Simulation summary

Formula; Symmetry; Case; Functional; Remark; Result; experiment
RbCuSeTe2; C2/c; -; MACE-MPA-0 (machine-learned potential); -; volume 31 Å³/atom; -
alpha-silver aluminum oxide; -; biaxially strained by +1.6% in the (0001) plane; HSE06; -; calculated E_gap 2.8 eV; unstrained AgAlO2 (3-layer polytype, R-3m): band gap = 3.2 eV (powder, diffuse reflectance)
orthorhombic zinc silicon nitride; -; biaxially strained by +1% in the (001) plane; PBEsol+D3(BJ); -; calculated minimum direct band gap 3.575 eV; -
CaMg2Se3; Immm; -; PBEsol; -; "softest optical mode frequency at q = 0 (negative if unstable) 88.61 cm⁻¹; average high-frequency dielectric constant 6.452; mean phonon thermal conductivity κ_ph at a temperature of 300 K 4.047 W/(m K); isotropic average of the lattice thermal conductivity tensor at 300 K in the absence of isotopic disorder 4.116 W/(m K); long-wavelength refractive index n_∞ averaged over polarisation directions 2.540"; -
Ru2Cu3; I4/mmm; -; PBEsol; without LO-TO splitting; highest optical phonon frequency at Γ 251 cm⁻¹; -
ScRhZn3Cd; R3m; -; mBEEF; -; effective mass of electrons 0.97 m_e; -
CaYSb; P4/nmm; at the lattice parameters of CaScSb; rev-vdW-DF2; -; DOS within ~0.2 eV of E_F 0.977 states/eV per atom; -
Mg3Zn2O5; R-3m; 6 GPa; PBEsol; without LO-TO splitting; highest optical phonon frequency at Γ 671 cm⁻¹; -
Sc5InN6; P2/m; -; PBEsol; -; volume 11 Å³/atom; -
BaTeSe2; P4mm; -1% biaxial strain in the (001) plane; WC; -; "strain energy E_s 2.849 meV per atom; mean in-plane normal stress in the tension-positive convention -1.509 GPa"; -
Ag2AlBSe4; I-4; -; PET-OMAD-S (machine-learned potential); -; "G_Hill 17.88 GPa; aggregate Young's modulus Y (VRH) 49.37 GPa; highest Γ-point phonon frequency of the simulation cell 535.8 cm⁻¹; VRH Poisson's ratio 0.381; polycrystalline longitudinal sound velocity 4.090 km s⁻¹; polycrystalline transverse sound velocity 1.795 km s⁻¹"; -
Y4SnN2S; P-6m2; -; PET-MAD-S 1.6 (machine-learned potential); -; volume 19 Å³/atom; -